First-principles data

DFT-r2SCAN gives EuTcB₄ in Cmmm a V/N of 11 A^3/atom.

DFT-PBE predicts that LuNi₄P₂ in P4₂/mnm has a formation enthalpy of -0.8 eV per atom.

DFT-HSE06 gives rhombohedral Ba₂BiTaO₆ a formation enthalpy of -2.6 eV per atom.

DFT-r2SCAN predicts that TbRh₂Ge₂ in I4/mmm has a V/N of 17 A^3/atom. In experiments on TbRh2Ge2 (I4/mmm), the volume is 17.43 Å³/atom (diffraction).

DFT-r2SCAN gives La4B2Cl5 in Immm (no spin) a formation enthalpy of -1.8 eV per atom.

DFT-r2SCAN predicts that Ni₃Tl₂S₂ in P6₃mc has a formation enthalpy of -0.3 eV per atom.

r²SCAN+U predicts that NbVF₆ in P312 has a V/N of 13 A^3/atom.

HSE06 with spin-orbit coupling gives half-Heusler ScNiSb an overall proportion of CBM spin polarization along one axis from HSE06 of 33 %, a valley splitting at the valence band maximum (HSE06) of 0.000 meV and a HSE06 lowest direct band gap minus fundamental band gap, both including spin–orbit coupling of 1.21 eV.

r²SCAN+rVV10 gives Tl₃BiCl₆ in P4₂/m a magnetic moment per atom of 0.0 μB per atom.

DFT-r2SCAN gives LiGd₂BeAl₂ in C2/m a maximum local magnetic moment of 7.40 μB, a magnetic polarization J of 0.00 T, a modulus of the electron spin polarization P(EF) of 0.0 % and an energy advantage of parallel spin alignment over the best alternative arrangement of -64 meV per magnetic atom.

DFT-r2SCAN predicts that ScZr3N5 in Cm has a formation enthalpy of -1.8 eV per atom.

DFT-r2SCAN predicts that ZnCo₂Se₄ in Fd-3m has a D_calc of 6.41 g/cm³, a decomposition energy (negative if stable) of 24 meV atom⁻¹ and an E_coh per atom of 3.47 eV per atom.

DFT-PBE gives CaGaGeH in P3m1 a formation enthalpy of -0.4 eV per atom.

DFT-PBE gives pilsenite (Bi₄Te₃) in R-3m a D_calc of 8.09 g/cm³, a decomposition energy (negative if stable) of -8 meV atom⁻¹, an E_coh per atom of 2.66 eV per atom and a Fermi-level density of states of 0.03 per eV per atom. In the lab, it shows a density of 8.45 g/cm³ (pilsenite).

G0W0 with the Bethe-Salpeter equation (from r²SCAN) gives CsIO₄ in I4₁/a a computed Eg^opt (G0W0+BSE) of 3.67 eV, a lowest G₀W₀-BSE excitation energy at Q = 0 of 3.68 eV and a computed exciton binding energy Eb accounted for in the optical band gap of 2.60 eV.

r²SCAN+rVV10 predicts that SrMgGeF₆ in Pmn2₁ has a computed smallest direct band-gap energy Eg,dir of 4.95 eV.

r²SCAN+rVV10 gives BaHgOSe in P63mc a formation enthalpy of -1.6 eV per atom.

a learned potential, quasi-harmonic to first order, on a structure that the potential relaxed and DFT didn't predicts that delafossite CuCrO₂ has an average linear thermal expansion coefficient at 300 K (machine-learning potential) of 4.7 10⁻⁶/K, a mean linear thermal expansion coefficient from 300 to 1000 K predicted by a machine-learning potential of 6.3 10⁻⁶/K, a Grüneisen parameter γ at 300 K (MLIP) of 0.80, a constant-volume temperature derivative of pressure at 300 K from a machine-learned force field of 2.27 MPa/K, an αa(300 K) from a machine-learned interatomic potential of 6.4 10⁻⁶/K and a b-axis CTE at 300 K (ML potential) of 6.4 10⁻⁶/K.

DFT-r2SCAN gives cubic ReO₃ in Pm-3m a shear modulus of 138 GPa and a Young's modulus of elasticity of 353 GPa. In experiments on ReO3 (Pm-3m), the shear modulus is 110.4 GPa (cubic, 300 K, Hill average from single-crystal elastic constants, ultrasonic pulse).

r²SCAN+rVV10 predicts that Hg₃CrO₆ in P-1 has a D_calc of 8.55 g/cm³, a decomposition energy (negative if stable) of -36 meV atom⁻¹ and an E_coh per atom of 3.33 eV per atom.

DFT-r2SCAN predicts that heterogenite (CoO₂H) in R-3m has a V/N of 8 A^3/atom. Measurements on CoO2H (P63/mmc) find a volume of 7.77 Å³/atom (diffraction).

DFT-PBE gives CaScGeSi in Pmmn a formation enthalpy of -0.7 eV per atom.

DFT-PBE predicts that Rb₃VSe₄ in I-43m has a D_calc of 3.55 g/cm³, a decomposition energy (negative if stable) of -90 meV atom⁻¹ and an E_coh per atom of 3.30 eV per atom.

DFT-r2SCAN gives UPtGe in P63/mmc a maximum local magnetic moment of 2.36 μB, a magnetic polarization J of 0.00 T, a modulus of the electron spin polarization P(EF) of 0.0 % and an energy advantage of parallel spin alignment over the best alternative arrangement of -29 meV per magnetic atom.

r²SCAN+rVV10 gives Cs₂Ag₂GeTe₄ in Ibam a V/N of 35 A^3/atom.

r²SCAN+U predicts that BaSrVO₄ in I4mm has a V/N of 14 A^3/atom.

DFT-r2SCAN gives Rh₂Cu₅ in R-3m a magnetic moment per atom of 0.0 μB per atom.

DFT-HSE06 predicts that CsRbPtAs2 in Cmcm has a computed smallest direct band-gap energy Eg,dir of 1.51 eV.

DFT-HSE06 predicts that Sr₃Co₂O₅I₂ in C2/m has a computed band gap of 1.6 eV.

DFT-r2SCAN gives NbAs in I4₁md a shear modulus of 97 GPa and a Young's modulus of elasticity of 245 GPa.

DFT-r2SCAN gives Sr₂CoO₄ in I4/mmm a magnetic moment per atom of 0.3 μB per atom.

DFT-r2SCAN gives KHoO₂ in R-3m a V/N of 16 A^3/atom.